Calculated properties

Formula & Symmetry & Case & Functional & Cell volume per atom [Å^3/atom] & measured \\
\hline
Pd5In & P-62m, #189 & - & GGA-PBEsol & 15.3 & - \\
MgScRh & P-62m, #189 & - & optB86b-vdW & 18.1 & - \\
TiGeN2O & Cc, #9 & - & LAK & 15.9 & - \\
ScCu2Si2 & I4/mmm, #139 & - & LDA & 13.9 & - \\
herzenbergite (tin monosulfide) & - & under biaxial strain of -1.5% in the (001) plane & HISS & 25.0 & unstrained SnS (Pnma): volume = 24.54 Å³/atom (diffraction) \\
ordered Cs0.75Rb0.25AsH & P1, #1 & external pressure of 2 GPa & HSE & 25.2 & - \\
Co3Ge & Pm-3m & - & MACE-MPA-0 (machine-learned potential) & 11.3 & - \\
WMoTaC3 & P-6, #174 & - & vdW-DF3-opt2 & 10.7 & - \\
fluorite-type PtSn2 & Fm-3m & +2% biaxial strain in the (111) plane & HSE & 23.0 & unstrained PtSn2 (Fm-3m): volume = 22.25 Å³/atom (diffraction) \\
gallium(II) sulfide & R-3m, #166 & -1% [0001] uniaxial strain & r2SCAN+D3(BJ) & 21.3 & unstrained GaS (P63/mmc): volume = 21.57 Å³/atom (diffraction) \\
SiSO & I212121 & - & r²SCAN & 18.5 & - \\
MgIrZn2 & P4/mmm & - & r²SCAN & 14.4 & - \\
Hf2Au2CuZnAl2 & P-4m2, #115 & - & GAM & 17.2 & - \\
MgIn2SnN4 & I-42m, #121 & - & HSE12s & 14.5 & - \\
Rh3PtAl4 & Pmmm, #47 & external pressure of 6 GPa & HSE & 13.1 & - \\
cadmium oxide & Pm-3n, #223 & - & GGA-PBEsol & 19.8 & CdO (Fm-3m): volume = 12.94 Å³/atom (diffraction) \\
Ni6BiSb & Cmmm & - & r²SCAN & 13.1 & - \\
ordered ZnS0.5Te0.5 & P3m1, #156 & - & Stillinger-Weber (force field) & 24.2 & - \\
CaPt3P & P4mm, #99 & - & OFR2 & 17.3 & - \\
ordered Zn0.25Cd0.5Hg0.25S0.75Se0.25 & Pm, #6 & - & HSE12s & 24.9 & - \\
rock-salt AgCl & Fm-3m & - & GFN1-xTB (tight binding) & 21.7 & volume = 21.33 Å³/atom (diffraction) \\
Hf2SnS6 & C2/m & - & SevenNet-l3i5+D3(BJ) (machine-learned potential) & 21.9 & - \\
titanium tetrafluoride & Fdd2, #43 & - & GGA-PBEsol & 13.1 & - \\
SrZnHgAl2 & Cmcm, #63 & - & r²SCAN & 21.8 & - \\
In2Al5As4P3 & R3m, #160 & under biaxial strain of +1% in the (0001) plane & r²SCAN & 23.7 & - \\
Co2NiSi6 & P-3m1, #164 & - & HSE & 12.5 & - \\
SrRuNi & Imma, #74 & - & SevenNet-0 (machine-learned potential) & 18.5 & - \\
K2CdGeO4 & I-4 & - & r2SCAN+D3(BJ) & 16.2 & - \\
AlN & F-43m & -2% uniaxial strain along [110] & r²SCAN & 10.3 & unstrained AlN (P63mc): volume = 10.43 Å³/atom (diffraction) \\
PbTe & P63/mmc & +2.4% biaxial strain in the (11-20) plane & GGA-PBEsol & 34.7 & unstrained PbTe (Fm-3m): volume = 33.90 Å³/atom (diffraction) \\
Ba4O3 & P-43m, #215 & under biaxial strain of +1.2% in the (111) plane & r2SCAN+D3(BJ) & 31.7 & - \\
ordered Ga0.25Al0.75N & R-3m, #166 & +1.5% [1-100] uniaxial strain & r²SCAN & 8.6 & - \\